Simulation summary

| crystal | space group | system | theory | result |
|---|---|---|---|---|
| Ag2NTi2 | P-3m1 | - | PBEsol | V/N 14 Å3/atom |
| face-centered cubic Pa | - | - | PBE | formation energy from the elements 0.0 eV atom⁻¹ |
| SrZn2P2 | P-3m1 | interstitial H | r²SCAN, against HSE06's band edges | ionisation energy of the defect's deepest level with respect to the closer band edge 0.71 eV; depth of the donor charge transition level from the CBM 0.76 eV; interstitial hydrogen acceptor energy E_A − E_V 0.71 eV |
| Li4Cu4P3 | P-3m1 | - | r²SCAN | V/N 13 Å3/atom |
| Cu2Ge2La | I4/mmm | - | r²SCAN | total magnetic moment per atom 0.0 μB/atom |
| B2Na3O6Sc | P21/c | - | r²SCAN | calculated bandgap energy 4.4 eV |
| Rh6Sn5B2 | P-62m | - | r²SCAN | total magnetic moment per atom 0.0 μB/atom |
| Cu2Si2Sm | I4/mmm | pH: 7 | a Pourbaix diagram (r²SCAN, with tabulated energies of ions and oxides) | energy above the Pourbaix hull at pH = 7 and E = 0 V 2.19 eV atom⁻¹; fraction of non-O, non-H atoms dissolved or released as gas at pH 7 and 0 V 60 %; volume ratio of oxygen-containing solid products to the parent phase at pH 7 and 0 V 0.0 |